DFT results

We ran DFT (LDA) on CoPt3Si8 [Pm-3m] and found that its heat of formation is -0.5 eV atom⁻¹.

We ran DFT-PBEsol on TaVMoRu [F-43m] and found that its average volume per atom is 15 Å³/atom.

We ran MS2 on ScMnNiPt [F-43m, no. 216] (constrained to the ScMnRhPt lattice) and found that its magnetization M is 1.3 Bohr magnetons per atom.

We ran DFT (r2SCAN) on Ba3Sc3Ge2SbO14 [P321, no. 150] and found that its average volume per atom is 16 Å³/atom.

When Au6LiAg [Cmmm, no. 65] (+1.5% [010] uniaxial strain, lateral dimensions fixed) is calculated with DFT-PBEsol, the electronic DOS in a window of about ±0.2 eV centered on the Fermi energy is 0.265 states/eV per atom, the total energy per atom referenced to zero strain is 1.927 meV atom⁻¹ and the uniaxial stress (+ tensile, − compressive) is 2.454 GPa.

We ran DFT (r2SCAN) on Cd2Sn2P3Sb [C2, no. 5] and found that its me* is 0.04 m0.

When Zr4O [Pm-3m, no. 221] is calculated with r2SCAN+SOC, the electronic DOS in a window of about ±0.2 eV centered on the Fermi energy is 0.689 states/eV per atom.

When ScPdSn [F-43m, no. 216] is calculated with mBEEF, the average volume per atom is 21 Å³/atom.

We ran HSE12s on MgZrZn [P4/nmm, no. 129] (+1.2% (001) biaxial strain) (remark: without LO-TO splitting) and found that its highest Γ-point phonon frequency is 232 1/cm.

We ran DD-r2SCANH on MgCd2HgSe4 [I-42m, no. 121] ((001) in-plane biaxial strain of +2.4%, no out-of-plane cell relaxation) and found that its calculated band gap is 1.7 eV.

We ran hybrid DFT (HSE06) on CoPd2In2 [P3m1, no. 156] and found that its calculated band gap is 0.0 eV.

When Pt5SiAs [P4/mmm] is calculated with hybrid DFT (HSE06), the lowest zone-center optical phonon frequency (negative if imaginary) is -74.53 1/cm.

Experiment gives unstrained Ru (P63/mmc) a volume of 13.55 Å³/atom (diffraction). When hcp Ru (ε_[0001] = -1.5%, uniaxial) is calculated with hybrid DFT (HSE06), the average volume per atom is 13 Å³/atom.

When B2Al4P5As [P3m1] is calculated with hybrid DFT (HSE06), the calculated min. direct gap is 1.502 eV.

When Ti2HfSn [Cmcm] is calculated with optB88-vdW, the electronic DOS in a window of about ±0.2 eV centered on the Fermi energy is 0.756 states/eV per atom.

We ran DFT (r2SCAN) on Cs4AgI3 [Cmmm] (at 8 GPa) (remark: without LO-TO splitting) and found that its highest Γ-point phonon frequency is 143 1/cm.

We ran DFT-PBEsol on Hf4Mn [I4/m] (on the lattice of Ta4Mn) and found that its lowest zone-center optical phonon frequency (negative if imaginary) is 61.87 1/cm.

We ran DFT (r2SCAN) on NaTl4Br3I2 [C2/m] and found that its me* is 0.51 m0.

When normal spinel Mg2TiO4 is calculated with SCAN+rVV10, the average volume per atom is 10 Å³/atom.

When Cu2GaAlSe4 [I-4, no. 82] ([110], [001] shear strain component = +1.8%) is calculated with r2SCAN+D3(BJ), the total energy per atom referenced to zero strain is 0.953 meV atom⁻¹ and the tangential stress is 0.793 GPa.

When YWN3 [Pm, no. 6] (+2.4% (001) biaxial strain) is calculated with hybrid DFT (HSE06), the calculated band gap is 1.8 eV.

When ScNi4Cu [F-43m, no. 216] (6 GPa) is calculated with DFT-PBEsol (remark: without LO-TO splitting), the highest Γ-point phonon frequency is 431 1/cm.

When W2Mo4RuCu [Pmmm] is calculated with hybrid DFT (HSE06) (remark: doubtful: it includes the strain energy of another functional's geometry), the heat of formation is 0.2 eV atom⁻¹.

We ran DFT-PBEsol on HfWSi [Fmmm, no. 69] and found that its lowest zone-center optical phonon frequency (negative if imaginary) is 96.05 1/cm, its electron-phonon coupling strength λ is 0.522 and its mean free path le of conduction electrons at 300 K is 3.559 nm.

When TiAu3 [R-3m] is calculated with PBEsol+DMFT, the maximum dynamically screened moment of a d shell in the paramagnetic state is 1.296 μ_B, the instantaneous d-shell moment (maximum over sites) is 1.946 μ_B and the m*/m_band is 2.050.

When TaVN [P31m, no. 157] is calculated with DFT (r2SCAN), the average volume per atom is 12 Å³/atom.

We ran rMS-RPBEl on LiHfRhPb [F-43m, no. 216] and found that its heat of formation is -0.5 eV atom⁻¹.

We ran optPBE-vdW on CrMn2Ni [Fm-3m] (remark: doubtful) and found that its average volume per atom is 12 Å³/atom.

We ran DFT-PBEsol on Al4P2AsSb [R3m, no. 160] (+3% (0001) biaxial strain) and found that its total energy per atom referenced to zero strain is 18.88 meV atom⁻¹ and its mean biaxial stress (tension positive) is 4.197 GPa.

We ran DFT (r2SCAN) on BaSrNi4 [Immm] and found that its calculated band gap is 0.0 eV.

When Sc3Ir3Rh3AlGa2 [Imm2] is calculated with r2SCAN+SOC, the heat of formation is -1.0 eV atom⁻¹.

We ran DFT-PBEsol on MnCo2CuN [P4/mmm] and found that its second-order elastic constant C13 is 123.9 GPa, its second-order elastic constant C33 is 305.8 GPa, its second-order elastic constant C44 is 78.72 GPa, its maximum spin magnetic moment on a single atom is 2.115 μ_B, its Poisson's ratio (Hill) is 0.303 and its isotropic aggregate VP is 6.340 km s⁻¹.